DFT results

We ran PBEsol on yttrium scandate (YScO₃) in Pmn2₁ and found that its mh* (harmonic average over directions) is 2.557 m₀.

We ran WC on Nb₄W₅Co in P4/mmm and found that its near-Fermi-level density of states (DOS, window half-width ≈ 0.2 eV) is 0.720 states/eV per atom, its spin polarization around the Fermi energy is -5.48 % and its largest on-site spin moment is 1.170 μ_B.

When Be3HgS4 in P-43m is calculated with LDA, the atomic volume is 16.3 A^3/atom.

We ran PBEsol+DMFT on MnPt₂Sb in I4/mmm and found that its computed band gap is 0.00 eV.

We ran LDA on Mn6Ge2P in P-62m (no spin) (remark: doubtful: it includes the strain energy of another functional's geometry) and found that its ΔE vs. FM start is 106.0 meV per Mn atom.

When K₄ThO₄ in C2/m is calculated with PBEsol, the min. optical phonon freq. at Γ (imag. as negative) is 93.23 cm^-1, the orientationally averaged electronic relative permittivity εr,∞ is 3.218 and the mean long-wavelength refractive index is 1.794.

We ran PBEsol on B19 MoIr in Pmma and found that its near-Fermi-level density of states (DOS, window half-width ≈ 0.2 eV) is 0.666 states/eV per atom, its Fermi-surface average of vF is 5.512 10⁵ m/s, its Hill shear modulus is 193.2 GPa, its Hill-averaged Young's modulus is 487.3 GPa, its Poisson's ratio (Hill) is 0.261 and its vL (polycrystal) is 6.021 km/s.

We ran HSE06 on In₂AlGa₅P₆As₂ in Pm (fixed In₂AlGa₅P₆Sb₂ cell) and found that its computed band gap is 1.34 eV.

When AlB2-type manganese diboride in P6/mmm is calculated with HSE06 (remark: not the ground state; doubtful: it relaxed to a cell whose proportions differ from the given one's by over 8%), the atomic volume is 8.9 A^3/atom. As measured, it has a volume of 7.92 Å³/atom (diffraction).

When γ-TiCu in P4/nmm ([001]–[100] shear strain: +2.25%) is calculated with r2SCAN, the average distance from each atom to its closest neighbor is 2.559 angstrom, the distance from copper to the closest atom in its first coordination shell is 2.516 angstrom and the first-shell Cu bond distance (max.) is 2.718 angstrom.

When WO3 in P4/nmm is calculated with AM05, the total energy with respect to the P21/c structure is 3.64 meV/atom.

We ran r2SCAN on LaTaN2O in Fmmm (started as Fmmm) and found that its strong-absorption edge at α = 10 × 10⁴ cm⁻¹ is 1.827 eV, its reflectivity at 589 nm is 30.92 %, its n(589 nm) is 3.339, its absorption index k at 589 nm is 0.713, its n(193 nm) is 2.228 and its absorption index k at 193 nm is 1.079.